With r2SCAN+D3(BJ), we obtain for a 2D slab of 3R-MoSSe (3 ML) (remark: doubtful) an ionization energy of 3.88 eV. With PBEsol, we obtain for the (101) surface of RhPb2 (I4/mcm) (6.7 Å film) a calculated electronic band gap of 0.00 eV. When bulk RhPb2 (C16, I4/mcm) is measured, the band gap is 0 eV (a metal, no gap). Calculations on PtAuSn₈ (C222) with SCAN yield a calculated electronic band gap of 0.00 eV. Calculations on Bi₃SbTe₆ (Pm) with HSE06@PBE yield a calculated minimum vertical band gap of 0.493 eV. Calculations on a neutral Mg vacancy in MgZnO2 (P-4m2) (64-atom cell) with r2SCAN yield a total spin magnetic moment of the cell of 2 μB and a maximum local spin moment of 0.310 μB. With PBEsol, we obtain for niobium substituting for titanium in TiTaAlC (P3̄m1) (x_Nb = 12.5%) a density of states within about 0.4 eV of the Fermi energy of 0.323 states/eV per atom. Calculations on CaBe₂Ge₂ (P4/nmm) with PBEsol+SOC yield a density of states within about 0.4 eV of the Fermi energy of 0.161 states/eV per atom. Calculations on nickel monoaluminide (R3̄m) with PBE yield a lattice constant a of 4.093 Å, a unit-cell parameter c of 5.005 Å, a density of 5.877 g cm⁻³, an average nearest-neighbour interatomic distance of 2.502 Å and a mean separation ⟨d⟩ between nickel and its 8 closest neighbors of 2.505 Å. Measurements on NiAl (B2, Pm-3m) find a density of 5.9 g/cm³ (approximate). With PBE, we obtain for a 2D slab of orthorhombic tungsten ditelluride (1-layer) a density of states within about 0.2 eV of the Fermi energy of 0.172 states/eV per atom. With PBE, we obtain for the (010) surface of Ti₂N₂O (Cmc2₁) (6.1 Å slab) a γ_surf of 1.31 J m⁻². With PW91, we obtain for a neutral indium monovacancy (site 3 of 3) in InAlN₂ (P3m1) (vs. pure elements, 36 atoms/cell) (remark: doubtful: it includes the strain energy of another functional's geometry) a formation energy of 5.58 eV. Calculations on a slab model of the (110) surface of PdAu (thickness ≈ 10 Å, indexed as {100} in the underlying cubic cell, Cu substituted for the outermost Au) with PBEsol yield a density of states within about 0.2 eV of the Fermi energy of 0.819 states/eV per atom. Calculations on magnesium plumbide (P3̄m1) with PET-MAD-S 1.6 (machine-learned potential) yield a V/N of 25.0 Å^3/atom. As measured, Mg2Pb (Fm-3m) has a volume of 26.62 Å³/atom (diffraction). Calculations on a neutral carbon self-interstitial in Ti₂CS (P6₃/mmc) (vs. pure elements, 32 atoms/cell) with PBEsol yield a formation energy of 3.72 eV. Calculations on the (001) surface of LiAlO2 (P41212) (14.1 Å film) with MACE-MPA-0 (machine-learned potential) yield a γ_surf of 1.54 J m⁻². With HSE06, we obtain for a neutral In vacancy in In2PAs (P-4m2) (32-atom cell) (remark: doubtful) a total spin magnetic moment of the cell of 3 μB.